Calculated properties

rev-vdW-DF2 run on beta-P4S5, -0.75% uniaxial strain along [001] (remark: doubtful) finished: hole conductivity effective mass (directional harmonic mean) = 1.872 m_e
PBEsol run on Sn5SSe4 (space group R-3m, rhombohedral) finished: crystal density = 6.064 g cm⁻³, average nearest-neighbor distance = 2.946 Å, lattice parameter a = 4.180 Å, c = 51.12 Å, average distance from the Sn site to its 6 nearest neighbors = 2.955 Å
r2SCAN run on L12 MnPt3 (space group Pm-3m, cubic) finished: density of states within about 0.2 eV of the Fermi energy = 0.680 states/eV per atom, spin polarisation near the Fermi level = 16.08 %, highest spin magnetic moment among all atomic sites = 4.055 Bohr magnetons; vs expt.: ordered moment = 3.64 μB (Cu3Au type, for Mn)
PET-OMAD-S (machine-learned potential) run on chalcopyrite MgSiP2 finished: ΔE relative to Pna21 = -1.09 meV/atom
PBEsol run on ScAlO3 (space group R32, rhombohedral), -0.75% biaxial strain in the (11-20) plane finished: V/N = 10 Å3/atom; vs expt.: unstrained ScAlO3 (Pnma): volume = 9.30 Å³/atom (293 K, diffraction)
PET-MAD-S 1.6 (machine-learned potential) run on Ti3HfCN3 (space group R3m, rhombohedral) (remark: without LO-TO splitting) finished: top zone-centre optical mode = 609 1/cm
rev-vdW-DF2 run on Ta2O5 (space group Cmmm, orthorhombic), +1% biaxial strain in the (001) plane, other dimensions held finished: calculated E_gap = 2.1 eV; vs expt.: unstrained Ta2O5 (phase not stated): band gap = 4.2 eV (300 K)
r2SCAN run on Mn2PdCo (space group Pmmm, orthorhombic) (remark: not the ground state) finished: density of states within about 0.2 eV of the Fermi energy = 0.754 states/eV per atom, mean carrier speed at the Fermi energy = 3.466 10⁵ m/s, spin polarisation near the Fermi level = -41.57 %, highest spin magnetic moment among all atomic sites = 3.472 Bohr magnetons